DFT results

[r2SCAN with spin-orbit coupling] orthorhombic YAsTe (Pnma): signed inversion gap at the r2SCAN level (positive if normal, negative if inverted) = 0.35 eV
[DFT-r2SCAN] orthorhombic CuTi₂N (Cmcm), (0 1 0) facet: E_surf = 2.22 J m-2
[r2SCAN+rVV10] hexagonal Al₅Ca (P6/mmm): volume = 19.6 Å^3/atom
[r2SCAN+rVV10] rhombohedral ErKTe₂ (R3̄m), (101̄4) facet (remark: 4f levels left out): ionization potential = 4.77 eV
[r2SCAN+rVV10] tetragonal In₂TeS₄ (I4/m): shallow-donor binding energy in the hydrogenic effective-mass approximation = 18.3 meV, donor Bohr radius = 24.4 angstrom, static permittivity ε_s in the screened Coulomb potential of a point charge = 16.1
[PBEsol with ACBN0's U's] orthorhombic ZnSnN2 (Pna21): mean Hubbard parameter U for the p states of the most electronegative anion (ACBN0) = 5.1 eV
[DFT-r2SCAN] orthorhombic antimony selenide: calculated energy gap = 1.16 eV [measured: band gap 1.2 eV (orthorhombic, 0 K, approximate)]
[DFT-r2SCAN] cubic PuGe₃ (Pm3̄m): magnetization M = 0.00 Bohr magnetons per atom
[DFT-r2SCAN] tetragonal ordered Tl₃Mg₀.₁₂₅Hg₀.₈₇₅Br₅ (I4̄m2), (1 1 2) facet: E_surf = 0.13 J m-2
[DFT-r2SCAN] tetragonal Mg₂K₃F₇ (I4/mmm): magnetization M = 0.00 Bohr magnetons per atom
[DFT-r2SCAN] chalcopyrite silver gallium sulfide (I4̄2d), (1 1 0) facet: E_surf = 0.46 J m-2
[DFT-r2SCAN] orthorhombic BeCsAsO₄ (Pna2₁): volume = 15.4 Å^3/atom [measured: volume 15.20 Å³/atom (293 K, diffraction)]
[DFT-PBEsol] tetragonal NbZrN (P4/nmm): magnetization M = 0.00 Bohr magnetons per atom
[DFT-r2SCAN] RbHfF5 (Cmce): position of the hole polaron level relative to the valence band edge = 5.46 eV, energy gain upon hole self-trapping = 2.23 eV
[RPBE] monoclinic HgAg₂GeTe₂S₂ (C2), (1 0 0) facet (remark: relaxed again to a volume 11% larger than its try's): DFT-RPBE adsorption energy E_ads of H = 0.63 eV
[DFT-r2SCAN] orthorhombic Al₃AgGd₂ (Pmm2): compression modulus = 75 GPa
[DFT-HSE06] rock-salt ZnO (Fm-3m): magnetization M = 0.00 Bohr magnetons per atom [measured: ZnO (P63mc): saturation moment per atom 0.0045 μB (298 K, defect-induced, 480 nm sputtered oxygen-tuned film; thicker films diamagnetic, SQUID magnetometry)]
[DFT-r2SCAN] hexagonal Pd₆La₂P₃ (P6̄2m), (112̄0) facet: E_surf = 1.17 J m-2
[DFT-r2SCAN] orthorhombic Au₂PdSe (Cmcm): D_calc = 13.00 g/cm^3, decomposition energy (negative if stable) = 193 meV/atom, cohesive energy E_c = 3.35 eV atom⁻¹, Fermi-level density of states = 0.33 per eV per atom
[DFT-r2SCAN] tetragonal ZnNbTi₂ (I4/mmm), (1 0 1) facet: E_vac − E_F = 3.81 eV
[an estimate of Ce³⁺'s light (r2SCAN+U ΔSCF and a learned potential's force constants, scaled to measurement)] monoclinic Ba₂CdB₂O₆ (C2/m): estimated Ce³⁺ 5d–4f photoluminescence (PL) energy = 3.07 eV
[derived from HSE06, and from the study of doping limits (r2SCAN+rVV10, against HSE06's band edges)] tetragonal Ga₂GeSe (I4̄2d): energy difference between the n-type and p-type doping limits = 0.94 eV
[r2SCAN+U] orthorhombic copper niobate: heat of formation = -2.51 eV atom⁻¹
[DFT-r2SCAN] orthorhombic ordered Ba₁.₅Ca₁.₅MoN₄ (P2₁2₁2₁): magnetization M = 0.00 Bohr magnetons per atom
[DFT-r2SCAN] tetragonal Ir₂Ta₂Ca (I4/mmm), (0 0 1) facet (remark: on (001), next to Ir): r2SCAN CH₄* dissociation barrier = 1.02 eV, E_a(CH₄(g) dissociative adsorption, r2SCAN) = 0.861 eV, energy of the CH₄ dissociation transition state with the r2SCAN functional = 0.86 eV
[r2SCAN+rVV10] orthorhombic GaZrHf₂N (Cmcm): modulus of rigidity = 107 GPa, modulus of elasticity in tension = 264 GPa
[DFT-r2SCAN] orthorhombic Ga₅Ni₂Y (Immm): elongation of the crystal's equilibrium form = 1.04, equilibrium morphology flatness = 1.05, percentage area of the main crystallographic form in the equilibrium habit = 36 %, area-weighted mean surface energy from the Wulff construction = 1.178 J m-2, formation energy E_f of 5 nm NPs = -0.356 eV atom⁻¹, sphericity of the Wulff shape = 0.93
[DFT-HSE06] trigonal Zn₂CaN₂ (P3̄m1): HSE06 Raman efficiency of the most intense line above 50 cm⁻¹ = 106.3 10⁻⁹ per cm and steradian, total Raman scattering efficiency above 50 cm⁻¹ (HSE06, LO modes excluded) = 300.3 10⁻⁹ per cm and steradian, fraction of the total integrated Raman intensity in the strongest peak (HSE06) = 35 %, highest Γ-point phonon frequency without LO–TO splitting (HSE06) = 475 cm⁻¹
[DFT-r2SCAN] rock-salt LuBi (Fm-3m): magnetization M = 0.00 Bohr magnetons per atom
[DFT-r2SCAN] La2O (R-3m), (0001) surface: adsorption energy of intact NH₃ (r²SCAN) = -0.74 eV
[DFT-HSE06] CuHg2AlTe4 (I-42m): calculated energy gap = 0.99 eV
[DFT-r2SCAN] monoclinic Ti₆N₅ (C2/m): D_calc = 5.25 g/cm^3, decomposition energy (negative if stable) = 27 meV/atom, cohesive energy E_c = 6.56 eV atom⁻¹, Fermi-level density of states = 0.47 per eV per atom